Computed values

Formula	Symmetry	Case	Functional	Result	lab value
rhombohedral Al3Cu	R-3m, #166	-	optB86b-vdW	mean density of states in a window of roughly ±0.2 eV centred on E_F 0.365 states/eV per atom	-
Cu2ZnGeS2Se2	Pmn21	(010) surface, 13.2 Å film	r2SCAN	calculated direct gap E_g,dir 0.922 eV	Cu2ZnGeS2Se2 (alloy, I-4): band gap = 1.69 eV (film, external quantum efficiency edge)